CH9P2O2N (space group P1) / r2SCAN+D4 / average volume per atom: 10.6 Å^3/atom
YCaON (space group P4/mmm) / DFT-r2SCAN / average volume per atom: 14.3 Å^3/atom
zircon-type VNdO4 / DFT-r2SCAN / average volume per atom: 14.5 Å^3/atom; vs experimental value: volume 14.39 Å³/atom (diffraction)
Fe3Cl8 (space group C2) / DFT-r2SCAN / average volume per atom: 24.4 Å^3/atom
MoCoAc2O6 (space group P-1) / r2SCAN+U / average volume per atom: 13.4 Å^3/atom
VCs3Cl2F4 (space group P4/mmm) / r2SCAN+U / average volume per atom: 23.7 Å^3/atom
Zr3MgBa4O11 (space group Amm2) / DFT-r2SCAN / average volume per atom: 15.7 Å^3/atom
AcRa2SbO6 (space group P-3m1) / r2SCANh / average volume per atom: 21.2 Å^3/atom
Hf2LaRbO6 (space group Amm2) / HSEsol / average volume per atom: 13.7 Å^3/atom
TiLaNaO4 (space group P4/nmm) / DFT-HSE06 / average volume per atom: 13.2 Å^3/atom
Al9Ni2Hf4Sc4 (space group P-6m2) / DFT-r2SCAN / average volume per atom: 17.5 Å^3/atom
LaKF4 (space group P21/m) / r2SCANh / average volume per atom: 15.9 Å^3/atom
BiPtY (space group F-43m) / DFT-r2SCAN / average volume per atom: 25.1 Å^3/atom
CrNaSiO4 (space group Imma) / r2SCAN+U / average volume per atom: 9.7 Å^3/atom
Al4AsP3 (space group P-43m) / HSEsol / average volume per atom: 20.8 Å^3/atom
RhMn3B (space group P4mm), no spin / DFT-PBE / average volume per atom: 11.1 Å^3/atom
Ga2Au2U (space group I4/mmm) / DFT-PBE / average volume per atom: 20.5 Å^3/atom
Cs2TeAt6 (space group Fm-3m) / r2SCAN+rVV10 / average volume per atom: 47.4 Å^3/atom
Ni3CoSi2 (space group P-3m1) / DFT-r2SCAN / average volume per atom: 10.6 Å^3/atom
SrGeOS2 (space group P212121) / DFT-r2SCAN / average volume per atom: 23.2 Å^3/atom
TiEuO3Br (space group C2/m) / DFT-r2SCAN / average volume per atom: 16.3 Å^3/atom
Zr2Cs3Cl9 (space group P63/mmc) / r2SCAN+rVV10 / average volume per atom: 29.9 Å^3/atom
BaCl2·2H2O (space group C2/c) / DFT-r2SCAN / average volume per atom: 14.4 Å^3/atom; vs experimental value: BaH4Cl2O2 (P21/c): volume 14.52 Å³/atom (diffraction)
RuFe3Li4O8 (space group R-3m) / r2SCAN+U / average volume per atom: 9.1 Å^3/atom